How well do first-principles methods describe Sr4V2O4(Se2O5)(SeO3)4 (Fdd2)?

Volume. In the lab it is 14.90 Å³/atom (296 K, diffraction). Calculations give 15.04 Å³/atom with r2SCAN, 16.09 Å³/atom with PBE, 13.74 Å³/atom with LDA, 14.86 Å³/atom with r2SCAN0, 15.58 Å³/atom with HSE06, 14.84 Å³/atom with PBEsol, 14.64 Å³/atom with vdW-DF-cx, 14.97 Å³/atom with r2SCANh, 15.05 Å³/atom with rVV10, 16.34 Å³/atom with BEEF-vdW, 15.42 Å³/atom with revTPSS, 15.53 Å³/atom with PBE0, 15.2 Å³/atom with LAK and 14.83 Å³/atom with rev-vdW-DF2.

Band gap. Experiment gives 2.66 eV (powder, UV-vis diffuse reflectance). Calculations give 3.88 eV with r2SCANh, 2.67 eV with vdW-DF-cx, 4.15 eV with HSE06, 2.84 eV with revTPSS, 7.30 eV with CAM-B3LYP, on the r2SCAN structure, 2.63 eV with revPBE+D3, 3.00 eV with r2SCAN, 2.68 eV with PBE, 4.14 eV with HSE06 with spin-orbit coupling, on the r2SCAN structure, 2.98 eV with r2SCAN+D4, 3.03 eV with MS2, 5.01 eV with PBE0, 2.61 eV with LDA and 2.69 eV with PBEsol.